Calculated properties

According to DFT-PBEsol, spinel nickel cobalt sulphide (-0.8% uniaxial strain parallel to [110]) has a mass density of 5.225 g/cm^3, an average nearest-neighbour interatomic distance of 2.156 Å, a shortest bond length from S to its first coordination sphere of 2.132 Å, a distance from S to its farthest first-shell neighbor of 2.219 Å and an average lateral strain of 0.274 %. Measurements on unstrained GaSb (cubic, F-43m) find a density of 5.613 g/cm³ (298 K). At the DFT-PBEsol level, GaSb (gallium(III) antimonide) (+1.5% equibiaxial strain in (001)) shows a mass density of 5.490 g/cm^3, an average nearest-neighbour interatomic distance of 2.660 Å, a shortest bond length from Ga to its first coordination sphere of 2.660 Å, a distance from Ga to its farthest first-shell neighbor of 2.660 Å and a lattice strain Δd/d0 of the (001) planes of -1.388 %. Measurements on unstrained RuSi (β, B2, Pm-3m) find a density of 8.5 g/cm³. According to DFT-PBE, B2 ruthenium monosilicide (+1% equibiaxial strain in (001)) has a mass density of 8.356 g/cm^3, an average nearest-neighbour interatomic distance of 2.555 Å, a shortest bond length from Si to its first coordination sphere of 2.555 Å, a distance from Si to its farthest first-shell neighbor of 2.555 Å and a lattice strain Δd/d0 of the (001) planes of -0.525 %. According to PBE+D3(BJ), MoSSe (P-6m2, #187) has a mass density of 6.206 g/cm^3, an average nearest-neighbour interatomic distance of 2.464 Å, a length of lattice vector a of 3.211 Å, a lattice parameter c of 12.41 Å and a ⟨dNN⟩ (Mo site, 6-fold coordination) of 2.464 Å. According to DFT-PBEsol, CoAgAl2 (P4/mmm, #123) has a mass density of 6.731 g/cm^3, an average nearest-neighbour interatomic distance of 2.540 Å, a length of lattice vector a of 2.854 Å, a lattice parameter c of 6.686 Å and a ⟨dNN⟩ (Ag site, 14-fold coordination) of 2.898 Å. According to DFT-PBEsol, Hf3Cr2Al3 (P63/mcm, #193) has a mass density of 9.145 g/cm^3, an average nearest-neighbour interatomic distance of 2.639 Å, a length of lattice vector a of 7.750 Å, a lattice parameter c of 5.030 Å and a ⟨dNN⟩ (Cr site, 8-fold coordination) of 2.619 Å. At the DFT-PBEsol level, Sr6CN2S (P4/mmm, #123) shows a mass density of 4.044 g/cm^3, an average nearest-neighbour interatomic distance of 2.676 Å, a length of lattice vector a of 4.950 Å, a lattice parameter c of 10.02 Å and a ⟨dNN⟩ (S site, 12-fold coordination) of 3.645 Å. According to DFT-PBE, Y2Sc2GaN5 (I4/mmm, #139) has a mass density of 5.321 g/cm^3, an average nearest-neighbour interatomic distance of 2.179 Å, a length of lattice vector a of 3.345 Å, a lattice parameter c of 22.73 Å and a ⟨dNN⟩ (Ga site, 2-fold coordination) of 2.052 Å. Experimentally, Li3Ag (Fm-3m) has a = 6.515 Å (X-ray powder diffraction). According to DFT-PBE, Li3Ag (Fm-3m) has a mass density of 3.176 g/cm^3, an average nearest-neighbour interatomic distance of 2.796 Å, a length of lattice vector a of 6.456 Å and a ⟨dNN⟩ (Ag site, 8-fold coordination) of 2.796 Å. At the DFT-PBE level, HfTiZr2S8 (I-42m, #121) shows a mass density of 4.488 g/cm^3, an average nearest-neighbour interatomic distance of 2.449 Å, a length of lattice vector a of 6.190 Å, a lattice parameter c of 12.85 Å and an average first-shell bond length around the S site of 2.508 Å. According to DFT-PBE, Pt8SiGe3 (P-6m2, #187) has a mass density of 15.75 g/cm^3, an average nearest-neighbour interatomic distance of 2.547 Å, a length of lattice vector a of 4.183 Å, a lattice parameter c of 12.57 Å and an average first-shell bond length around the Pt site of 2.876 Å. According to DFT-PBEsol, SnPb2S3 (Immm, #71) has a mass density of 6.958 g/cm^3, an average nearest-neighbour interatomic distance of 2.902 Å, a length of lattice vector a of 4.135 Å, a b of 5.851 Å, a lattice parameter c of 12.41 Å and a ⟨dNN⟩ (Pb site, 6-fold coordination) of 2.941 Å. According to PBE+D3(BJ), NbMoS2Se2 (Cm, #8) has a mass density of 6.036 g/cm^3, an average nearest-neighbour interatomic distance of 2.459 Å, a length of lattice vector a of 12.13 Å, a b of 3.299 Å, a lattice parameter c of 5.721 Å and a conventional unit cell angle β of 98.96 deg. In experiments on unstrained NiSi2 (cubic, Fm-3m), the density is 4.803 g/cm³. According to DFT-PBEsol, CaF2-type nickel disilicide (-3% uniaxial strain parallel to [110]) has a mass density of 4.918 g/cm^3, an average nearest-neighbour interatomic distance of 2.318 Å, a shortest bond length from Si to its first coordination sphere of 2.318 Å, a distance from Si to its farthest first-shell neighbor of 2.337 Å and an average lateral strain of 1.081 %. In experiments on SiC (F-43m), the density is 3.2 g/cm³ (3C, 300 K) and a = 4.36 Å (β (cubic)). At the DFT-PBEsol level, 3C-carborundum (F-43m, #216) shows a mass density of 3.220 g/cm^3, an average nearest-neighbour interatomic distance of 1.887 Å, a length of lattice vector a of 4.357 Å and a smallest separation between any silicon atom and another atom of 1.887 Å. Experiment gives GeO2 (P42/mnm) a density of 6.28 g/cm³ (argutite, from X-ray cell) and a = 4.4, c = 2.87 Å (C4 (rutile) type). According to DFT-PBE, argutite (germanium(IV) oxide) (initial symmetry Pnnm) has a mass density of 5.938 g/cm^3, an average nearest-neighbour interatomic distance of 1.901 Å, a length of lattice vector a of 4.486 Å, a lattice parameter c of 2.908 Å and a smallest separation between any germanium atom and another atom of 1.901 Å. According to rVV10, Hf3S4Se2 (P-3m1, #164) has a mass density of 6.394 g/cm^3, an average nearest-neighbour interatomic distance of 2.599 Å, a length of lattice vector a of 3.709 Å, a lattice parameter c of 17.91 Å and a ⟨dNN⟩ (Hf site, 6-fold coordination) of 2.615 Å. According to DFT-PBE, Hf3RuN2 (Cc) has a mass density of 12.97 g/cm^3, an average nearest-neighbour interatomic distance of 2.167 Å, a length of lattice vector a of 6.263 Å, a b of 10.90 Å, a lattice parameter c of 5.840 Å and a conventional unit cell angle β of 121.4 deg. When unstrained WO3 (P21/c) is measured, the density is 7.16 g/cm³ (crystalline, approximate). At the DFT-PBEsol level, ReO3-type tungstia (-1% uniaxial strain parallel to [110]) shows a mass density of 7.032 g/cm^3, an average nearest-neighbour interatomic distance of 1.898 Å, a shortest bond length from O to its first coordination sphere of 1.897 Å, a distance from O to its farthest first-shell neighbor of 1.901 Å and an average lateral strain of 0.345 %. At the DFT-PBEsol level, Co6PtPd (P4/mmm) shows a mass density of 11.68 g/cm^3, an average nearest-neighbour interatomic distance of 2.540 Å, a length of lattice vector a of 3.599 Å, a lattice parameter c of 7.189 Å and a ⟨dNN⟩ (Pd site, 12-fold coordination) of 2.540 Å. At the DFT-PBE level, TaCo2Al (P4/mmm, #123) shows a mass density of 10.49 g/cm^3, an average nearest-neighbour interatomic distance of 2.527 Å, a length of lattice vector a of 2.808 Å, a lattice parameter c of 6.541 Å and a ⟨dNN⟩ (Ta site, 12-fold coordination) of 2.716 Å. According to DFT-PBE, BAl2PAs2 (Imm2, #44) has a mass density of 3.551 g/cm^3, an average nearest-neighbour interatomic distance of 2.205 Å, a length of lattice vector a of 3.715 Å, a b of 11.38 Å, a lattice parameter c of 5.434 Å and a ⟨dNN⟩ (B site, 4-fold coordination) of 2.124 Å. According to DFT-PBEsol, Li7BiO6 (R3) has a mass density of 4.258 g/cm^3, an average nearest-neighbour interatomic distance of 1.931 Å, a length of lattice vector a of 5.631 Å, a lattice parameter c of 15.06 Å and a ⟨dNN⟩ (Bi site, 6-fold coordination) of 2.127 Å. At the DFT-PBE level, GaAlSb2 (P3m1, #156) shows a mass density of 4.690 g/cm^3, an average nearest-neighbour interatomic distance of 2.691 Å, a length of lattice vector a of 4.388 Å, a lattice parameter c of 7.224 Å and a ⟨dNN⟩ (Sb site, 4-fold coordination) of 2.694 Å. At the DFT-PBE level, ScCdSi (P-6m2, #187) shows a mass density of 5.367 g/cm^3, an average nearest-neighbour interatomic distance of 2.736 Å, a length of lattice vector a of 4.488 Å, a lattice parameter c of 6.580 Å and a ⟨dNN⟩ (Cd site, 3-fold coordination) of 2.611 Å. At the DFT-PBE level, Cs2Zn3ZrF12 (R-3m, #166) shows a mass density of 4.043 g/cm^3, an average nearest-neighbour interatomic distance of 2.132 Å, a length of lattice vector a of 7.479 Å, a lattice parameter c of 19.87 Å and a ⟨dNN⟩ (Zn site, 4-fold coordination) of 2.002 Å. At the DFT-PBEsol level, Sn2SSe (R-3m, #166) shows a mass density of 5.793 g/cm^3, an average nearest-neighbour interatomic distance of 2.913 Å, a length of lattice vector a of 4.136 Å, a lattice parameter c of 40.46 Å and a ⟨dNN⟩ (Sn site, 6-fold coordination) of 2.923 Å. At the DFT-r2SCAN level, Pb2SnSe2Te (Immm, #71) shows a mass density of 7.448 g/cm^3, an average nearest-neighbour interatomic distance of 3.074 Å, a length of lattice vector a of 4.412 Å, a b of 6.250 Å, a lattice parameter c of 13.24 Å and a ⟨dNN⟩ (Sn site, 6-fold coordination) of 3.072 Å. In the lab, unstrained MnCr2O4 (Fd-3m) shows a density of 4870 kg/m³. According to DFT-PBEsol, MnCr2O4 (manganese(II) chromite) (F-43m, #216) (+1% equibiaxial strain in (001)) has a mass density of 5.029 g/cm^3, an average nearest-neighbour interatomic distance of 1.986 Å, a shortest bond length from O to its first coordination sphere of 1.981 Å, a distance from O to its farthest first-shell neighbor of 2.010 Å and a lattice strain Δd/d0 of the (001) planes of -1.219 %. In the lab, MgSc2S4 (Fd-3m) shows a = 10.627 Å (diffraction). At the DFT-r2SCAN level, MgSc2S4 (magnesium scandium sulfide) (Fd-3m, #227) (Fd-3m input geometry) shows a mass density of 2.656 g/cm^3, an average nearest-neighbour interatomic distance of 2.488 Å, a length of lattice vector a of 10.66 Å and a smallest separation between any scandium atom and another atom of 2.588 Å. According to DFT-PBEsol, SnWO5 (Pmc21, #26) has a mass density of 5.517 g/cm^3, an average nearest-neighbour interatomic distance of 1.869 Å, a length of lattice vector a of 3.548 Å, a b of 5.151 Å, a lattice parameter c of 12.60 Å and a ⟨dNN⟩ (Sn site, 5-fold coordination) of 2.027 Å. According to DFT-PBE, Fe6TeSe5 (R32, #155) has a mass density of 6.715 g/cm^3, an average nearest-neighbour interatomic distance of 2.471 Å, a length of lattice vector a of 6.387 Å, a lattice parameter c of 18.01 Å and a ⟨dNN⟩ (Fe site, 8-fold coordination) of 2.665 Å.